compound	space group	case	theory	remark	theoretical bandgap energy [eV]	expt.
Hf3TiNi4Ga2Bi2	C2, #5	-	DFT (PBEsol)	doubtful	0.4	-
PtAu	P4/nmm	(101) surface, 10.6 Å film	DFT (PBEsol)	-	0.0	bulk Au0.5Pt0.5 (alloy): band gap 0 eV (metallic, no gap)
Mo4C3	R3m, #160	-	HSE06 hybrid DFT	-	0.0	-
BaZnSe2	P4_2/m, #84	-	HSE03+SOC	-	2.6	-
magnesium sulfide	P6_3mc, #186	(10-10)-oriented surface, slab thickness = 10.4 Å	HSE06@PBE	-	1.5	-
zircon-type holmium orthovanadate	-	(110)-oriented surface, slab thickness = 10.0 Å	HSE06 hybrid DFT	-	4.2	bulk HoVO4 (I41/amd): band gap 3.79 eV (optical absorption)
Y3CuO6	P-1, #2	(110)-oriented surface, slab thickness = 8.6 Å	HISS	-	3.0	-
RhPd4Ni4	I4/mmm, #139	(110)-oriented surface, slab thickness = 11.2 Å	HSE12	-	0.0	-
Hf5Ru4Ni	P4/mmm, #123	(110)-oriented surface, slab thickness = 9.0 Å	HSE06 hybrid DFT	-	0.0	-
Ir2CoZn	I-4m2	(100) surface, 9.2 Å film	PBEsol+DMFT	-	0.0	-
K2MgH3F	Immm	(010) surface, 10.1 Å film	HSE06 hybrid DFT	-	3.3	-
Pt4PdZn5	P4/mmm, #123	(101)-oriented surface, slab thickness = 11.2 Å	HSE06 hybrid DFT	-	0.0	-
MgCd2HgSe4	I-42m, #121	-	B1WC	-	1.5	-
Nb3Ge2	P4/mbm, #127	(100)-oriented surface, slab thickness = 6.8 Å	HSE06 hybrid DFT	-	0.0	-
MgGa	Cmcm	(010) surface, 9.8 Å film	DFT (PBEsol)	-	0.0	-
Pd5Sn	C2/m, #12	(100)-oriented surface, slab thickness = 16.5 Å	HSE06 hybrid DFT	-	0.0	-